Computed values

Formula	Space group	System	Method	Remark	Result	experimental value
Ge2N2O	Cmc21	-	AM05	-	me* 0.32 m_e	-
Zn₅CuO₆	No. 8	-	LDA	doubtful: it includes the strain energy of another functional's geometry	E_form -1.4 eV atom⁻¹	-
PbSnSSe	No. 6	-0.75% uniaxial strain along [010]	rev-vdW-DF2	-	d_max from Sn to its first coordination shell 2.807 Å	-
MnHgTe₂	No. 160	on the lattice of CdMnTe2	PBEsol	doubtful: the smearing may have much effect on the result	total magnetic moment per atom 1.2 Bohr magnetons per atom	-
B20 NiSi	P213	-	r2SCAN	-	electronic density of states near the Fermi level (within about 0.2 eV) 0.307 states/eV per atom	-
ordered CuGaS₁.₅Se₀.₅	No. 5	-	PBEsol	-	E_form -0.6 eV atom⁻¹	-
PbTe	No. 194	-4.5% biaxial strain in the (0001) plane	PBE	-	wavenumber of the lowest-lying optical phonon at the Brillouin zone centre (negative if imaginary) -29.69 cm^-1	-
ordered In₀.₂₅Al₀.₇₅N	No. 8	-	r2SCAN	-	calculated energy band gap 3.0 eV	-
HgZn₅Te₆	No. 156	-	LDA	-	me* 0.06 m_e	-
ZrO₂	No. 137	at 8 GPa	LDA	-	me* 0.72 m_e	-
Hf₂ZrPb₃O₉	No. 65	-	r2SCAN	doubtful	me* 0.29 m_e	-
ordered Hg₀.₅Zn₀.₅S₀.₅Se₀.₅	No. 160	-3.6% uniaxial strain along [0001]	PBE	-	strain energy Es 7.959 meV/atom; uniaxial normal stress (compression negative) -2.666 GPa	-
face-centered cubic Ru	-	-	PBEsol	-	mass density 12.55 g cm⁻³; mean distance to the closest neighbouring atom 2.664 Å; lattice constant a 3.768 Å; closest interatomic contact involving ruthenium 2.664 Å	Ru (hcp, P63/mmc): density = 12.1 g/cm³ (298 K)
ordered AlAs₀.₅Sb₀.₅	No. 216	-	MACE-MPA-0 (machine-learned potential)	-	average volume per atom 26 A^3/atom	-
GaSBr	Pmmn	-2.4% uniaxial strain along [010]	LDA	-	average volume per atom 22 A^3/atom	-
ordered Mg₀.₅Hg₀.₅S	No. 160	-	PBEsol	-	me* 0.10 m_e	-
chalcopyrite SnZnSb₂	-	-0.8% uniaxial strain along [001]	PBEsol	-	lattice constant a 6.295 Å; unit-cell edge length c 12.52 Å; mass density 5.724 g cm⁻³; mean distance to the closest neighbouring atom 2.674 Å; distance from zinc to the closest atom in its first coordination shell 2.624 Å; d_max from Zn to its first coordination shell 2.624 Å	unstrained SnZnSb2 (I-42d): a = 6.284, c = 12.556 Å (295 K, powder XRD); unstrained SnZnSb2 (chalcopyrite, I-42d): density = 5.752 g/cm³ (X-ray)
ordered Sn₀.₅Ge₀.₂₅Si₀.₂₅	No. 156	at 3 GPa	PET-OMat-S (machine-learned potential)	without LO-TO splitting	ω_max(Γ) 341 cm^-1	-
ordered GeHf₀.₅Ti₀.₅O₃	No. 225	-	PBE	-	E_form -2.1 eV atom⁻¹	-
Ge₅C₃	No. 8	-1.5% biaxial strain in the (001) plane	GFN1-xTB (tight binding)	-	electronic density of states near the Fermi level (within about 0.2 eV) 0.173 states/eV per atom; strain energy Es 2.735 meV/atom; average in-plane normal stress (+ tensile, − compressive) -1.391 GPa	-
NiCoSi₄	No. 123	at 3 GPa	LDA	-	wavenumber of the lowest-lying optical phonon at the Brillouin zone centre (negative if imaginary) 191.4 cm^-1	-
PdNi₃	No. 187	-	PBE	-	mass density 9.580 g cm⁻³; mean distance to the closest neighbouring atom 2.503 Å; lattice constant a 2.611 Å; unit-cell edge length c 8.296 Å; mean distance between the palladium site and the 12 closest atoms 2.637 Å	-
Mg	No. 225	-	EAM (force field)	-	average volume per atom 23 A^3/atom	Mg (P63/mmc): volume = 23.24 Å³/atom (diffraction)
Si₂CGe	No. 6	at 1.5 GPa	PBEsol	-	average volume per atom 15 A^3/atom	-
PdPt3	Pm-3m	-	r2SCAN	-	electronic density of states near the Fermi level (within about 0.2 eV) 1.734 states/eV per atom	-
CoTi	Pm-3m	-	PBEsol	-	bulk modulus 181 GPa	bulk modulus = 154 GPa
GeHf₂O₆	No. 21	-	PBE	-	⟨ε∞⟩ 2.631; zero-frequency electronic refractive index (directional average) 1.622	-
NbMoN2	P-3m1	-	PBE	-	E_form -0.7 eV atom⁻¹	-
VTa₆SiC₄	No. 187	-	PET-OMat-S (machine-learned potential)	-	wavenumber of the lowest-lying optical phonon at the Brillouin zone centre (negative if imaginary) 39.95 cm^-1	-
InNaB₂C₂	No. 164	at 3 GPa	PBE	-	electronic density of states near the Fermi level (within about 0.2 eV) 0.217 states/eV per atom	-
Co₃Hf₃GeSi₂	No. 174	on the lattice of Ti3Co3GeSi2	r2SCAN	-	electronic density of states near the Fermi level (within about 0.2 eV) 0.552 states/eV per atom	-
RuO₂	No. 136	+1% uniaxial strain along [001]	PBEsol	-	electronic density of states near the Fermi level (within about 0.2 eV) 0.549 states/eV per atom; strain energy Es 1.283 meV/atom; uniaxial normal stress (compression negative) 4.193 GPa	-